compound & space group & case & functional & result & observed \\
\hline
ordered Hf$_{0.5}$Ti$_{0.5}$Si$_2$ & No. 22 & at 2.5 GPa & vdW-DF2 & mean atomic volume 15.9 Å³ per atom & - \\
CaMg2Sb2 & P-3m1 & - & PET-OMAD-S+D3(BJ) (machine-learned potential) & mean atomic volume 26.3 Å³ per atom & volume = 28.51 Å³/atom (diffraction) \\
TiSiC$_2$ & No. 156 & - & DFT-LDA & harmonic mean of the directional hole effective masses 1.243 mₑ & - \\
ordered Cd$_{0.5}$Zn$_{0.5}$S & No. 160 & -1% biaxial strain in the (0001) plane & PET-OMAD-S (machine-learned potential) & mean atomic volume 21.6 Å³ per atom & - \\
zinc-blende gallium phosphide & - & - & PBE+D3 & theoretical lowest direct bandgap 1.775 eV & smallest direct gap = 2.88 eV (0 K, optical absorption) \\
InGaSSe & - & two-dimensional structure & MS2 & theoretical lowest direct bandgap 1.719 eV & - \\
Al$_3$P$_2$As & No. 156 & on the lattice of Ga3P2As & DFT (PBEsol) & theoretical lowest direct bandgap 2.380 eV & - \\
Nb$_2$CB & No. 166 & - & SevenNet-l3i5 (machine-learned potential) & mean atomic volume 11.9 Å³ per atom & - \\
ordered Mo$_{0.5}$W$_{0.5}$S$_2$ & - & two-dimensional structure, +4.5% uniaxial strain in its plane, at right angles to a shortest lattice vector & RPBE & ionisation energy 5.60 eV & - \\
α-quartz silica & - & - & DFT-LDA & total energy with respect to the C2221 structure -12.04 meV/atom & - \\
CaCl2 & Fm-3m & +3% biaxial strain in the (001) plane & PBE+D4 & mean atomic volume 26.3 Å³ per atom & unstrained CaCl2 (Pnnm): volume = 28.09 Å³/atom (diffraction) \\
wurtzite copper(I) chloride & No. 186 & -0.8% uniaxial strain along [1-100] & DFT (PBE) & mean atomic volume 19.9 Å³ per atom & unstrained CuCl (P63mc): volume = 21.25 Å³/atom (diffraction) \\